DFT results

[PBEsol+DMFT] LaNiGa (space group P-6m2): largest lasting moment of a d shell in the paramagnet = 0.061 μB, largest instantaneous moment of a d shell = 1.014 μB, mass enhancement of the quasiparticles = 1.159
[PET-OMat-S (machine-learned potential)] La2AsN (space group P4/mmm, tetragonal) (remark: without LO-TO splitting): highest zone-center phonon = 200 cm-1
[rVV10] Fr4ZnAs2 (space group R-3m, rhombohedral), at the lattice parameters of Fr4ZnP2 (remark: without LO-TO splitting): highest zone-center phonon = 314 cm-1
[PBEsol] SrMgS2O8 (space group R-3, rhombohedral): volume = 11.7 Å³/atom
[EAM (force field)] TaPtAl (space group F-43m, cubic), -3.6% axial strain along [110] at fixed cross-section: energy relative to the unstrained cell = 1.350 meV/atom, uniaxial stress, positive in tension = -0.639 GPa
[r²SCAN] Mo3Au2 (space group I4/mmm, tetragonal), at the lattice parameters of Ta3Au2 (remark: without LO-TO splitting): highest zone-center phonon = 254 cm-1
[HSE06] SbNbO4 (space group Cmc21, orthorhombic), -1.6% (001) biaxial strain: calculated band gap = 3.35 eV [measured: unstrained SbNbO4 (Pna21): band gap = 3.1 eV (powder, diffuse reflectance)]
[PBEsol] Ga5AlSb6 (space group C222): bulk modulus = 52 GPa